Calculations on SiC (silicon carbide) [Pnnm] with HSE06 yield an average volume per atom of 10 Å^3/atom. Experimentally, SiC (51-layer polytype, R3m) has a volume of 10.34 Å³/atom (diffraction). Calculations on Pt$_{15}$Zn$_{13}$Al$_{4}$ [P4mm] with r2SCAN yield an average volume per atom of 14 Å^3/atom. Calculations on MnTe (manganese telluride) [P4/nmm] with r²SCAN+rVV10 yield an average volume per atom of 29 Å^3/atom. Experiment gives MnTe (P63/mmc) a volume of 25.70 Å³/atom (300 K, diffraction). With r2SCAN, we obtain for Ce$_{3}$Si$_{3}$N [Cmcm] an average volume per atom of 22 Å^3/atom. With r2SCAN, we obtain for Y$_{3}$Sc$_{2}$Ga$_{3}$O$_{12}$ (YSGG) [Ibca] an average volume per atom of 12 Å^3/atom. With r²SCAN+rVV10, we obtain for Bi$_{2}$In$_{7}$Se$_{12}$ [R$\bar{3}$m] an average volume per atom of 29 Å^3/atom. With r²SCAN+U, we obtain for Fe5RhB2O12 [P21/m] an average volume per atom of 10 Å^3/atom. Calculations on α-yttrium trialuminide with LDA yield an average volume per atom of 19 Å^3/atom. With r2SCAN, we obtain for Ru$_{2}$Rh$_{2}$Al$_{3}$Sn$_{2}$ [I4/mmm] an average volume per atom of 16 Å^3/atom. With r²SCAN+rVV10, we obtain for Na2Mg7 [P-3m1] an average volume per atom of 24 Å^3/atom. Calculations on KLa$_{4}$Pd$_{15}$ [P4/mmm] with r2SCAN yield an average volume per atom of 18 Å^3/atom. With r2SCAN, we obtain for LaAl$_{47}$Si$_{16}$ [I4/mmm] an average volume per atom of 16 Å^3/atom. Calculations on YCuWO$_{6}$ [Pna2$_{1}$] with r²SCAN+U yield an average volume per atom of 11 Å^3/atom. With r2SCAN, we obtain for Ti$_{5}$Se$_{4}$ [I4/m] an average volume per atom of 18 Å^3/atom. With r2SCAN, we obtain for Cs2NdScTe4 [Pmma] an average volume per atom of 39 Å^3/atom. With HSE06, we obtain for ZnIn$_{2}$TiO$_{6}$ [Ibca] an average volume per atom of 12 Å^3/atom.